{"compound": "MnFe2Co4Pt2", "space_group": "P3m1, No. 156", "system": "+1% (0001) biaxial strain", "method": "DFT-PBEsol", "net magnetization [μB/atom]": 1.67}
{"compound": "NaIrS2", "space_group": "P-3m1, No. 164", "method": "r²SCAN+D3(BJ)", "remark": "without LO-TO splitting", "highest phonon wavenumber at q = 0 (without LO–TO splitting) [cm-1]": 352}
{"compound": "RaAgSF", "space_group": "P4/nmm, No. 129", "method": "DFT-r2SCAN", "E_form [eV per atom]": -2.21}
{"compound": "Cu3SbSe4", "space_group": "I-42m, No. 121", "method": "OFR2", "computed E_gap [eV]": 0.00, "experimental value": "band gap = 0.29 eV (roughly, a direct gap, at room temperature, by diffuse reflectance, on a polycrystal)"}